Calculated properties

Calculations on Li5TaO5 (C2/m) (-0.8% uniaxial strain along [100]) with PBE yield an energy relative to the unstrained cell of 0.373 meV/atom and a uniaxial stress, positive in tension of -1.159 GPa.

Calculations on HfWSiPd (Pmmm) (at 5 GPa) with PBE yield a density of states within about 0.2 eV of the Fermi level of 0.543 states/eV per atom.

Calculations on Sr<sub>2</sub>HfZrO<sub>6</sub> (P4/m, no. 83) with PBE+U yield a calculated band gap of 3.4 eV.

Calculations on HfZr<sub>3</sub>O<sub>8</sub> (P-4m2, no. 115) (-2.4% (001) biaxial strain, out-of-plane dimension fixed) with PBE yield a calculated band gap of 4.2 eV.

With HSE06@PBE, we obtain for GaAl<sub>3</sub>O<sub>6</sub> (R3, no. 146) a calculated smallest direct gap of 6.692 eV. As measured, GaAl3O6 (alloy, R-3c) has a band gap of 7.88 eV (film, XPS energy-loss onset).

With PBEsol, we obtain for half-Heusler HfPtGe (F-43m, no. 216) (remark: without LO-TO splitting) a top optical phonon of 184 cm-1.

Calculations on WO3 (P-421m) with PBEsol yield a volume of 14 Å³/atom. As measured, WO3 (P21/c) has a volume of 13.24 Å³/atom (diffraction).

Calculations on Pb<sub>3</sub>ZnSeTe<sub>3</sub> (R3m, no. 160) with PBE yield a hole mass (harmonic mean over directions) of 0.545 m_e.

Calculations on W3SnS5Se3 (P3m1) with LDA yield a density of states within about 0.4 eV of the Fermi level of 0.174 states/eV per atom.

Calculations on Co<sub>3</sub>Cu<sub>3</sub>Sb<sub>2</sub> (P-4m2, no. 115) with MACE-MPA-0 (machine-learned potential) yield a bulk modulus of 139 GPa.

Calculations on wurtzite CdS (P63mc) (at 1 GPa) with PBE yield a change in volume of -1.776 %.

With PBEsol, we obtain for LiInSn<sub>2</sub>O<sub>6</sub> (Pmm2, no. 25) an energy of formation of -1.6 eV/atom.

With PBEsol, we obtain for VHfSiN (R3m) an energy of formation of -0.9 eV/atom.

With PBEsol, we obtain for cubic BaZrO3 (Pm-3m) a calculated smallest direct gap of 3.303 eV. As measured, BaZrO3 (Pm-3m) has a smallest direct gap of 5.3 eV (cubic perovskite, Gamma-Gamma).

Calculations on Cd5S2Se2Te (I-4m2) with PBEsol yield a calculated smallest direct gap of 0.417 eV.

With LDA, we obtain for PbSi5C5Sn (P3m1) (at 1 GPa) a volume of 13 Å³/atom.